First-principles data

According to LAK, CaPt [P2_13, #198] (remark: doubtful: it includes the strain energy of another functional's geometry) has a formation energy per atom of -0.88 eV atom⁻¹. According to PBE+D3(BJ), NaSbTe2 [R-3m] has a calculated minimum direct band gap of 0.989 eV. Experiment gives NaSbTe2 (alloy, Fm-3m) a band gap of 0.47 eV. At the r2SCAN+rVV10 level, galena (PbS) [Fm-3m] (started as Pmmn) shows a mean atomic volume of 26.2 A^3/atom. Measurements on PbS (Fm-3m) find a volume of 26.15 Å³/atom (diffraction). According to AM05, Y2Cl3 [C2/m, #12] (+3.6% biaxial strain parallel to (001), zero out-of-plane strain) has a calculated energy gap of 0.70 eV. Measurements on Y2Cl3 (C2/m) find an optical gap of 1.14 eV (at room temperature, from optical reflectance, on a pressed powder). At the SevenNet-0 (machine-learned potential) level, Sn4CdS5 [I-4m2, #119] (remark: without LO-TO splitting) shows a maximum zone-center phonon frequency (no LO-TO splitting) of 264 cm^-1. According to PBEsol, La2ScFeO6 [R-3, #148] (at a pressure of 5 GPa) has a calculated energy gap of 0.00 eV. At the PBE level, CrN [I4/mmm] (at 5 GPa) (remark: doubtful) shows an electronic density of states near the Fermi level (within about 0.4 eV) of 0.551 states/eV per atom. At the PBE level, TiTaAl4 [Amm2, #38] (biaxial ε∥ = -1%, (010) plane) shows an electronic density of states near the Fermi level (within about 0.2 eV) of 0.418 states/eV per atom, a strain energy Es of 2.384 meV per atom and a half-trace of the in-plane stress tensor (compression negative) of -2.458 GPa. At the WC level, Ir3Ag2Cu [P3m1, #156] (same cell size and shape as Co3Ag2Cu) shows an electronic density of states near the Fermi level (within about 0.4 eV) of 0.792 states/eV per atom. At the r2SCAN level, HfOsSi [P-62m] (+1.2% uniaxial strain along [11-20]) (remark: doubtful: the average over energy may be far from the value at the Fermi level itself, and can even change the other way) shows an electronic density of states near the Fermi level (within about 0.2 eV) of 0.409 states/eV per atom. At the rVV10 level, InSc5N5Sb [P3m1, #156] shows a bulk elastic modulus of 108 GPa. At the HSEsol level, Rb2NiTe2 [Immm, #71] (+1.5% [100]/[010] shear strain) (remark: doubtful: the k-points may have missed a band edge, or a crossing of bands) shows a calculated energy gap of 1.30 eV. According to optB88-vdW, ZrO2 [P42/nmc] (+2.4% biaxial strain in the (001) plane) has a mean atomic volume of 12.0 A^3/atom. Measurements on unstrained ZrO2 (P42/nmc) find a volume of 11.13 Å³/atom (diffraction). At the TPSS level, WMoP2As2 [Cm, #8] (uniaxially strained by +2% along [001]) shows an electronic density of states near the Fermi level (within about 0.2 eV) of 0.187 states/eV per atom. According to LDA, B19 WIr (+2.25% [001]/[010] shear strain) has an electronic density of states near the Fermi level (within about 0.2 eV) of 0.626 states/eV per atom and an average Fermi velocity of 5.720 10⁵ m/s. At the PBE level, TiZrO4 [Cmmm, #65] shows a ρ_calc of 4.734 g/cc, an average distance from each atom to its closest neighbor of 2.006 Å, a unit-cell parameter a of 6.708 Å, a lattice parameter b of 6.779 Å, a unit-cell parameter c of 3.133 Å and an average nearest-neighbor distance at the 6-coordinate Zr site of 2.100 Å. As measured, TiZrO4 (orthorhombic, Pbcn) has a density of 5.15 g/cm³ (theoretical density from unit cell). According to PET-OMAD-S (machine-learned potential), Ge3SiO8 [P2/m, #10] (biaxial ε∥ = +2.4%, (010) plane) has a mean atomic volume of 9.3 A^3/atom. According to LDA, YSn3 [Fm-3m, #225] (at a pressure of 2 GPa) (remark: doubtful) has an average Fermi velocity of 6.076 10⁵ m/s. According to SevenNet-0 (machine-learned potential), Ba2CaTi3O9 [P4/mmm] (+0.5% biaxial strain in the (001) plane) has a mean atomic volume of 12.8 A^3/atom. At the LAK level, rock salt ScN (biaxial ε∥ = +2.4%, (001) plane) shows a strain energy Es of 14.53 meV per atom and a half-trace of the in-plane stress tensor (compression negative) of 9.137 GPa. At the PBE level, Sr2IrPdO6 [I4/m, #87] shows a formation energy per atom of -1.51 eV atom⁻¹. According to LAK, half-Heusler LuNiSb has a calculated energy gap of 0.43 eV. At the PBE level, Er3V9Pd2 [Immm, #71] shows a formation energy per atom of 0.19 eV atom⁻¹. At the PET-MAD-S 1.6 (machine-learned potential) level, Ba2SrTi3O9 [Cmmm, #65] (at a pressure of 10 GPa) shows a mean atomic volume of 11.8 A^3/atom.